First-principles data

With AM05, we obtain for the (110) facet of SnSrO3 (Cmcm, no. 63) (9.2 Å thick film) an ionization energy of 4.6 eV. As measured, SnSrO3 (Pnma) has an ionisation energy of 8.024 eV (film, 11 nm, in situ UPS).
Calculations on a sheet of Bi2Sb4Se4Te5 (Cm) (2 layers) with r2SCAN meta-GGA yield a calculated Eg (direct) of 0.358 eV.
With GGA-PBEsol, we obtain for P_S (site 2 of 2) in Y8C3NS4 (R-3m, no. 166) (1 out of 8) a substitution energy E_sub of 1.8 eV.
Calculations on Te_Pd (q = 0) in PdTiTe4 (P-3m1, no. 164) (relative to the pure elements, supercell of 24 atoms) with rVV10 yield a ΔEf of 1.7 eV.